Calculated properties

Formula  Symmetry  System  Method  Result  experimental value
trigonal Nb2WAlC2  P3m1  -  r2SCAN  lattice constant a 3.083 Å; lattice constant c 19.07 Å  -
orthorhombic Ta2O5  Pmmn  substitutional Mn impurity at the Ta site, x_Mn = 25%  HSE06  lattice constant a 3.799 Å; lattice constant b 12.61 Å; lattice constant c 3.871 Å; mean distance from the doped site to its 6 nearest neighbours 1.904 Å; change in volume per atom -3.766 %  -
triclinic In5Al2NP6  P1  -  r2SCAN  lattice constant a 3.992 Å; lattice constant b 8.879 Å; lattice constant c 9.815 Å  -
Sn3AsTe2  P-1  Cl substituting for Te, 1 in 12  PBEsol  lattice constant a 6.028 Å; lattice constant b 7.564 Å; lattice constant c 8.528 Å; mean distance from the doped site to its 6 nearest neighbours 3.150 Å; change in volume per atom 0.176 %  -
Pd6Sn2Si  -  (10-10)-cut slab, around 12 Å in thickness, indices relative to the ordered structure's axes  PBEsol  lattice constant a 3.417 Å; lattice constant b 6.924 Å; mean distance to the nearest neighbour 2.522 Å; height between the outermost atoms 10.17 Å  -
ilmenite-type MgGeO3  R-3  Te substituting for Mg, 1 in 8  HSE06  lattice constant a 5.001 Å; lattice constant c 13.99 Å; mean distance from the doped site to its 6 nearest neighbours 2.512 Å; change in volume per atom 4.463 %  -
tetragonal Ti3Sb  I4/mmm  substitutional Si impurity at the Sb site, on 1 of 9 sublattice sites  r2SCAN  lattice constant a 4.043 Å; lattice constant c 8.629 Å; mean distance from the doped site to its 12 nearest neighbours 2.825 Å; change in volume per atom -1.278 %  -
Cu3PSe4  Pmn21  B substituting for Cu (site 2 of 2), 8.33% B  r2SCAN  lattice constant a 7.852 Å; lattice constant b 6.653 Å; lattice constant c 6.331 Å; change in volume per atom 1.184 %  -
monoclinic Ga3Al5As3Sb5  Cm  -  r2SCAN  lattice constant a 7.325 Å; lattice constant b 4.230 Å; lattice constant c 27.76 Å  -
Ca2CoTeO6  P21/c  -  HSE06  lattice constant a 5.448 Å; lattice constant b 5.606 Å; lattice constant c 9.417 Å  a = 5.457 Å (295 K, X-ray and neutron powder diffraction, on the paper's own axes)
Ca4Ga2Al  R-3m  -  r2SCAN  lattice constant a 5.161 Å; lattice constant c 25.35 Å; density 2.784 g/cm³; mean distance to the nearest neighbour 3.149 Å; shortest distance between two atoms 3.113 Å  -
tetragonal NbNiAl2  I-4m2  -  r2SCAN  lattice constant a 3.785 Å; lattice constant c 8.115 Å  -
triclinic Cu3V2O8  P-1  substitutional Hf impurity at the vanadium site, on 1 of 4 sublattice sites  HSE06  lattice constant a 5.246 Å; lattice constant b 5.484 Å; lattice constant c 6.572 Å; mean distance from the doped site to its 4 nearest neighbours 1.971 Å; change in volume per atom -0.868 %  -
CaMgP  I4/mmm  -  r2SCAN  lattice constant a 4.128 Å; lattice constant c 14.94 Å  -
tetragonal NaAgIn2Te4  I-4  substitutional Cd impurity at the Ag site, on 1 of 4 sublattice sites  r2SCAN  lattice constant a 6.788 Å; lattice constant c 12.78 Å; mean distance from the doped site to its 4 nearest neighbours 2.875 Å; change in volume per atom 1.726 %  -
orthorhombic Cd2SnO4  -  substitutional Ge impurity at the Cd site, x_Ge = 12.5%  HSE06  lattice constant a 5.683 Å; lattice constant b 9.829 Å; lattice constant c 3.201 Å; mean distance from the doped site to its 6 nearest neighbours 2.416 Å; change in volume per atom 0.807 %  -